Simulation summary

| Compound | Symmetry | Case | Theory | Remark | ΔH_f [eV atom⁻¹] | measured |
|---|---|---|---|---|---|---|
| hexagonal perovskite Ba₅Ta₄O₁₅ | - | - | r2SCAN meta-GGA | - | -3.31 | - |
| Lu₀.₅Sc₁.₅O₃ | Ia3̄ | substitutionally disordered alloy | r2SCAN meta-GGA | - | -3.85 | - |
| TlSrSeCl | R3m | - | r2SCAN+rVV10 | - | -1.81 | - |
| YMn₀.₇₅V₀.₂₅O₃ | Pnma | substitutionally disordered alloy | r2SCAN+U | - | -3.10 | - |
| tysonite-type bismuth trifluoride | - | - | r2SCAN meta-GGA | - | -2.60 | BiF3 (cubic, Fm-3m): formation enthalpy = -904 kJ/mol |
| GaSnON | Pca2₁ | - | r2SCAN+rVV10 | - | -1.01 | - |
| Ta₂V₂C₃ | C2/m | - | r2SCAN meta-GGA | - | -0.68 | - |
| LiSn₂BrCl₄ | C2/m | - | r2SCAN+rVV10 | - | -1.34 | - |
| Sc₃OCl₇ | P3m1 | - | r2SCAN+rVV10 | - | -2.69 | - |
| Ni₀.₇₆₇Ta₀.₂₃₃B | Cmcm | substitutionally disordered alloy | r2SCAN meta-GGA | The cell didn't keep the structure that is given, since its atoms moved up to 1.1 Å from their sites, so its values are those of a distorted form | -0.28 | - |
| Mg2V4O9 | C2/c | - | r2SCAN meta-GGA | - | -2.74 | - |
| CdSe₀.₁₁₄Te₀.₈₈₆ | F4̄3m | substitutionally disordered alloy | r2SCAN+rVV10 | - | -0.54 | - |
| Al0.933Rh0.067P | F-43m | random alloy | r2SCAN meta-GGA | - | -0.68 | - |
| Au₃In | Pmmn | - | r2SCAN meta-GGA | - | -0.14 | - |
| gamma-tellurium dioxide | P2₁2₁2₁ | - | r2SCAN meta-GGA | - | -1.06 | TeO2 (P41212): formation enthalpy = -322.7 kJ/mol |
| Ru₀.₀₆₂Ba₀.₉₃₈O | Fm3̄m | substitutionally disordered alloy | r2SCAN meta-GGA | - | -2.56 | - |
| PuSBr | Pmmn | - | r2SCAN+rVV10 | - | -2.01 | - |
| BaZnF₄ (barium zinc fluoride) | Cmc2₁ | - | r2SCAN meta-GGA | - | -3.41 | - |
| Mn₂Br₃F | C2/m | - | r2SCAN+U+rVV10 | - | -1.63 | - |
| Ba₂AuAl | R3m | - | r2SCAN+rVV10 | - | -0.47 | - |
| Fe0.25Ti0.75Pt3 | Pm-3m | random alloy | r2SCAN meta-GGA | - | -0.78 | - |
| rock-salt yttrium arsenide | - | - | r2SCAN meta-GGA | - | -1.82 | formation enthalpy = -324 kJ/mol (298 K, thermochemical tables) |
| Pt3Ge0.75Ga0.25 | I4/mcm | random alloy | r2SCAN meta-GGA | The cell didn't keep the structure that is given, since the atoms of one kind of site moved 0.19 Å together, so its values are those of a distorted form | -0.36 | - |
| GdCr₀.₅Ti₀.₅O₃ | Pnma | substitutionally disordered alloy | r2SCAN+U | - | -3.35 | - |